Crystal & Space group & System & Theory & Remark & Result & experiment \\
\hline
Nb2Pd & P4/nmm & at 2 GPa & MS-B86bl & - & mean density of states in a window of roughly ±0.2 eV centred on E$_{F}$ 0.800 states/eV per atom & - \\
tetragonal LiO$_{4}$PZn & No. 82 & - & r2SCAN meta-GGA & - & mean atomic volume 11.8 Å³/atom & LiO4PZn (Cc): volume 12.02 Å³/atom (diffraction) \\
rhombohedral ordered Cd$_{0.8}$Hg$_{0.2}$Te & No. 160 & - & HSE06 hybrid DFT & - & formation energy -0.54 eV per atom & - \\
tetragonal H$_{2}$Hf$_{2}$Pt & No. 139 & - & r2SCAN meta-GGA & - & mean density of states in a window of roughly ±0.2 eV centred on E$_{F}$ 0.613 states/eV per atom; direction-averaged ω$_{p}$ 5.403 eV; basal-plane Drude plasma energy ħω_p 5.690 eV; intraband plasma frequency ω$_{p}$ (E ∥ c) 4.778 eV; ρ$_{0λ}$ averaged over transport directions 8.200 10⁻¹⁶ Ω m²; ab-plane ρ × λ 7.714 10⁻¹⁶ Ω m² & - \\
AcKSe2 & R-3m & -1% biaxial strain in the (0001) plane & r2SCAN meta-GGA & without LO-TO splitting & maximum zone-center phonon frequency (no LO-TO splitting) 150 cm⁻¹ & - \\
TiMoNi & I4mm & - & r2SCAN meta-GGA & - & phonon contribution to the basal-plane electrical resistivity at room temperature 32.39 μΩ-cm; phonon contribution to the c-axis resistivity at room temperature 33.39 μΩ-cm; λ$_{ep}$ 0.490; 300 K electron mean free path 4.674 nm & - \\
GaAlSe3 & Cc & - & SCAN+rVV10 & - & mean atomic volume 24.8 Å³/atom & - \\
chalcopyrite MgN$_{2}$Si & - & +3% uniaxial strain parallel to [110] & PBEsol0 & - & calculated energy gap 5.46 eV & unstrained MgN2Si (Pna21): band gap 5.6 eV (X-ray emission and absorption) \\
tetragonal LiO$_{4}$Rb$_{2}$Tc & No. 82 & - & HSE06 hybrid DFT & - & effective mass of electrons 2.15 mₑ & - \\
rhombohedral BiNa$_{2}$O$_{6}$Ta & No. 146 & at 4 GPa & DFT (PBEsol) & - & mean atomic volume 12.1 Å³/atom & - \\
tetragonal AgGaMn$_{2}$Te$_{4}$ & No. 121 & - & r2SCAN meta-GGA & not the ground state & lowest zone-center optical phonon frequency (negative if imaginary) 37.52 cm⁻¹ & - \\
rhombohedral GeMgN$_{2}$ & No. 160 & - & HSE06 hybrid DFT & without LO-TO splitting & maximum zone-center phonon frequency (no LO-TO splitting) 851 cm⁻¹ & - \\